First-principles data

Crystal, Symmetry, Case, Theory, Remark, Result, expt.
Na3TaS4, P-43m, -, SevenNet-l3i5 (machine-learned potential), -, E_form -1.1 eV atom⁻¹, -
bct tin, No. 139, -, GGA-PBEsol, doubtful, lattice parameter along the a axis 3.935 Å; unit cell dimension c 3.377 Å, "a = 3.182, c = 5.831 Å (diffraction)"
hexagonal LaGa2, No. 191, -, PW91, -, density of states within about 0.2 eV of the Fermi energy 0.540 states/eV per atom; average band velocity magnitude at E_F 4.662 10⁵ m/s, -
Ga2SeS, -, 2D form, WC, doubtful, ionisation energy 6.2 eV, -
Al2NP, P3m1, -, PET-OMAD-S (machine-learned potential), -, min. optical phonon freq. at Γ (imag. as negative) 142.8 cm^-1, -
pyrite-type palladium disulfide, -, -, PET-MAD-S 1.6 (machine-learned potential), -, average volume per atom 17 Å³ per atom, PdS2 (Pbca): volume = 18.99 Å³/atom (diffraction)
monoclinic RbSrFe4As4, No. 12, -, GGA-PBEsol, -, average volume per atom 19 Å³ per atom, -
β-germanium(IV) nitride, No. 176, -, PET-MAD-S 1.6 (machine-learned potential), -, E_form -0.2 eV atom⁻¹, Ge3N4 (phase not stated): formation enthalpy = -68.2 kJ/mol (298 K)